We ran DFT-HSE06 on the (100) surface of Sc4RuCo [I422] (6.3 Å film) and found that its calculated band gap is 0.00 eV.
We ran PBEsol+DMFT on the WPd3 (100) surface [Pmmn, no. 59] (4.5 Å thin film) and found that its calculated band gap is 0.00 eV.
We ran DFT-HSE06 on a (110) film of NbRhAl2 (about 8 Å thick (on the ordered crystal's own axes), with Co for the outermost Al) and found that its calculated band gap is 0.00 eV.
We ran N12 on the Na4GaI5 (110) surface [C2/m, no. 12] (8.6 Å thin film) and found that its calculated band gap is 3.12 eV.
When TiTe [P4/nmm] is calculated with r2SCAN+D3(BJ), the calculated band gap is 0.00 eV.
When the MoRuNi (010) surface [P21/m, no. 11] (8.4 Å thin film) is calculated with DFT-HSE06, the calculated band gap is 0.00 eV.
We ran vdW-DF2 on Zr4IrPtNi2Ge8 [Cm, no. 8] and found that its calculated band gap is 0.00 eV.
When the (10-10) surface of Zr2Si [P-62m] (6.3 Å film) is calculated with DFT-HSE06, the calculated band gap is 0.00 eV. In the lab, bulk Zr2Si (tetragonal, I4/mcm) shows a band gap of 0 eV (metallic, no gap).
When the Pd3Te2 (010) surface [Ibam, no. 72] (16.4 Å thin film) is calculated with DFT-HSE06, the calculated band gap is 0.00 eV.
When the (110) surface of Ga2GeSe [I-42d] (10.1 Å film) is calculated with HISS, the calculated band gap is 1.48 eV.
When the ordered Hf1.5Zr0.5Rh (110) surface [P4/mmm, no. 123] (4.6 Å thin film) is calculated with r2SCAN+D3(BJ)+SOC, the calculated band gap is 0.00 eV.
When the RbMo3Se3 (0001) surface [P63/m, no. 176] (8.9 Å thin film) is calculated with DFT-PBEsol, the calculated band gap is 0.26 eV.
We ran DFT-r2SCAN on CaAg2S2 [P-3m1, no. 164] and found that its calculated band gap is 1.28 eV.
We ran HSEsol on the bialkali antimonide CsK2Sb (110) surface (6.0 Å thin film) and found that its calculated band gap is 0.56 eV. Experimentally, CsK2Sb (cubic, Fm-3m) has a band gap of 1.0 eV (p-type photocathode).
We ran HISS on the (100) surface of LaBS3 [P21/m] (15.1 Å film) and found that its calculated band gap is 2.97 eV. As measured, bulk LaBS3 (Pna21) has a band gap of 2.9 eV (powder, diffuse reflectance).
When the (101) surface of MgSc5Ir4 [P4/mmm] (12.3 Å film) is calculated with HSEsol, the calculated band gap is 0.00 eV.
When Ca6Sb5P [P31m, no. 157] is calculated with DFT-HSE06, the calculated band gap is 0.00 eV.
We ran rVV10 on HfZr2TiTe8 [P2/m, no. 10] and found that its calculated band gap is 0.00 eV.
We ran rMS-RPBEl on the MnFe4 (001) surface [Fmmm, no. 69] (9.9 Å thin film) and found that its calculated band gap is 0.00 eV.
When double perovskite MgLa2ZrO6 is calculated with DFT-HSE06, the calculated band gap is 5.98 eV.
We ran DFT-r2SCAN on the ordered Ga0.5Al0.5Bi (110) surface [I-42d, no. 122] (4.5 Å thin film) and found that its calculated band gap is 1.04 eV.
When the CrMnIrSi (110) surface [F-43m, no. 216] (8.2 Å thin film) is calculated with PBEsol+DMFT, the calculated band gap is 0.00 eV.
We ran DD-r2SCANH on Na2ScSbSe2S2 [P2/m] and found that its calculated band gap is 2.03 eV.
When Au3Bi3In2 [Pmmm] is calculated with DFT-HSE06, the calculated band gap is 0.00 eV.